orthorhombic La2BaO4 (Cmcm), +0.75% [100] uniaxial strain by GW (G0W0@r²SCAN) => calculated minimum direct band gap 3.958 eV
tetragonal CuSrSF (P4/nmm), -3.6% [001] uniaxial strain by M08-SO => calculated minimum direct band gap 5.473 eV, optical transition energy (median) 10.60 eV [measured: unstrained CuSrSF (P4/nmm): band gap = 3.1 eV]
monoclinic Zn4Mg2Se5Te (Cm), +2% isotropic strain within the (100) plane by evGW@r²SCAN => calculated minimum direct band gap 2.671 eV
tetragonal OsRbCsO4 (I-4) by DD-r²SCANH => calculated minimum direct band gap 5.147 eV
cubic VRb3Te4 (I-43m) by HSE03 => calculated minimum direct band gap 1.345 eV
monoclinic C4H2N2O4 (P21/c) by HSEsol => calculated minimum direct band gap 3.797 eV
monoclinic Pb5S2Se2Te (C2/m), -0.75% [010] uniaxial strain by HSE06 => calculated minimum direct band gap 0.825 eV, strain energy 0.689 meV per atom, axial stress under uniaxial loading (tensile positive) -0.968 GPa
MgSiO3 post-perovskite (Cmcm), at 1.5 GPa by HSE06 => calculated minimum direct band gap 7.190 eV, optical transition energy (median) 15.84 eV [measured: MgSiO3 (enstatite, Pbca) at ambient pressure: band gap = 8.8 eV (300 K, normal-incidence specular reflectance)]
C5H4Cl2OS2 (C2/c), on the lattice of C5H4Br2OS2 by HSE06+D3(BJ) => calculated minimum direct band gap 4.267 eV
monoclinic C4H12Cl2PtS2 (P21/c), external pressure of 1.5 GPa by r²SCAN+D3(BJ) => calculated minimum direct band gap 2.954 eV
orthorhombic Al3In2As3P2 (Imm2) by TPSSh => calculated minimum direct band gap 1.828 eV
YSc2Ga2N5 (R3m) by HSEsol => calculated minimum direct band gap 2.473 eV